| compound | space group | case | experimental value | method | result |
|---|---|---|---|---|---|
| RuIr₃ | Pmmm, #47 | - | Ir0.75Ru0.25 (alloy, Fm-3m): bulk modulus = 332 GPa (X-ray diffraction in a diamond anvil cell) | DFT-r2SCAN | compression modulus 370 GPa |
| Zn₂Ga₂Sn | P-3m1, #164 | in the Au₂Ga₂Sn lattice | - | DFT-HSE06 | computed band gap 0.0 eV |